DFT results

Calculations on Zr5CN4 (space group C2/m) (+1% biaxial strain parallel to (001)) with MACE-MPA-0 (machine-learned potential) yield an atomic volume of 13 Å³/atom. Calculations on HgY (space group R-3m) with PET-OMat-S (machine-learned potential) yield a B_0 of 54 GPa. Calculations on Cr2HgRb3Ge2 (space group Pmmn) with GGA-PBE yield a unit-cell parameter a of 7.318 Å, a b lattice parameter of 12.51 Å and a unit-cell parameter c of 6.540 Å. Calculations on WTiSe5 (space group Pmn2_1) (2.5 GPa) with GGA-PBE yield a unit-cell parameter a of 4.573 Å, a b lattice parameter of 5.945 Å, a unit-cell parameter c of 14.86 Å, a ρ of 5.152 g/cm^3 and a mean nearest-neighbour (NN) spacing of 2.328 Å. Calculations on HgCd2MgTe4 (space group Cm) (uniaxial strain ε = -2.4% along [001]) with WC yield a directionally averaged hole effective mass (harmonic mean) of 0.163 mₑ, a strain-induced change in total energy of 2.129 meV atom⁻¹ and a uniaxial stress (tension positive) of -0.772 GPa. With r²SCAN, we obtain for cubic Ag2O (space group Pn-3m) (remark: without LO-TO splitting) a top zone-centre optical mode of 550 cm⁻¹. Experimentally, it has a highest zone-centre phonon of 540 cm⁻¹ (powder, 300 K, far-infrared absorption). Calculations on GaP (space group P6_3/mmc) with PET-OMAD-S (machine-learned potential) yield a formation energy of 0.0 eV atom⁻¹. As measured, GaP (sphalerite, F-43m) has a formation enthalpy of -24.4 kcal/mol (298 K, dissociation pressure). With TPSS, we obtain for 2H-InCuO2 a calculated minimum direct band gap of 0.840 eV. With MACE-MPA-0 (machine-learned potential), we obtain for Ni2FeMn (space group Pmm2) (remark: without LO-TO splitting) a top zone-centre optical mode of 264 cm⁻¹. Calculations on Si2GeC (space group P6_3mc) (+1.5% biaxial strain parallel to (0001)) with LDA yield a total DOS at the Fermi energy of 0.179 states/eV per atom, a strain-induced change in total energy of 4.164 meV atom⁻¹ and an avg. in-plane stress (+ = tension) of 3.144 GPa. With GGA-PBEsol, we obtain for NiMnInAl (space group P4/mmm) (+2% biaxial strain parallel to (001)) a net magnetic moment μ of 0.6 μ_B/atom. With LDA, we obtain for ZrSn3S8 (space group P-3m1) a calculated minimum direct band gap of 1.282 eV. Calculations on AlInMgO4 (space group R3m) with GGA-PBEsol yield a B_0 of 166 GPa. Calculations on Al3GaSb2As2 (space group Amm2) with MACE-MPA-0 (machine-learned potential) yield a formation energy of -0.3 eV atom⁻¹. With BLYP, we obtain for NbMoCo6 (space group P-6m2) a calculated energy band gap of 0.0 eV. Calculations on a sheet of SnGeHf2O6 (+0.5% biaxial strain in its plane) with GGA-PBEsol yield a directionally averaged hole effective mass (harmonic mean) of 1.333 mₑ, a strain-induced change in total energy of 0.402 meV atom⁻¹ and an average in-plane stress (tensile positive) of 0.723 N/m. With GGA-PBE, we obtain for RuNiSi2 (space group P4/mmm) (remark: doubtful) a ⟨v_F⟩ of 4.676 10⁵ m/s. Calculations on MnCr2Sb3 (space group P-3m1) with GGA-PBEsol yield a unit-cell parameter a of 3.965 Å, a unit-cell parameter c of 16.82 Å, a ρ of 7.602 g/cm^3, a mean nearest-neighbour (NN) spacing of 2.680 Å, a shortest Sb–neighbor distance in the first coordination shell of 2.668 Å and a longest Sb bond length in the first coordination shell of 2.700 Å. Calculations on HgBaGeSe4 (space group Ama2) (sheared by +3.6% between the [001] and [010] axes) with GGA-PBE yield a CBM effective mass of 0.51 mₑ. Calculations on Ga5InP3As3 (space group P3m1) (4.5 GPa) with GW (G₀W₀@PBE) yield a calculated minimum direct band gap of 1.600 eV. Calculations on Al2BiLuO6 (space group R3) with GGA-PBE yield a formation energy of -2.6 eV atom⁻¹. With MACE-MPA-0 (machine-learned potential), we obtain for Zn4CdAu2Co (space group R-3m) an elastic modulus C11 of 155.7 GPa, an elastic modulus C12 of 94.71 GPa, an elastic modulus C13 of 68.89 GPa, an elastic modulus C33 of 141.1 GPa and an elastic modulus C44 of 11.56 GPa. With PET-OMat-S (machine-learned potential), we obtain for Pd2GeSi (space group Pmc21) a B_0 of 133 GPa. With GGA-PBE, we obtain for MoZrTi2C4 (space group C2/m) (-1% biaxial strain parallel to (001)) an atomic volume of 11 Å³/atom.